{"formula": "L21 Pd2MnIn", "xc": "DFT (r2SCAN)", "V/N [Å³/atom]": 16}
{"formula": "ferroelectric BaAl2O4", "xc": "r2SCAN+rVV10", "V/N [Å³/atom]": 15, "expt.": "volume 14.95 Å³/atom (diffraction)"}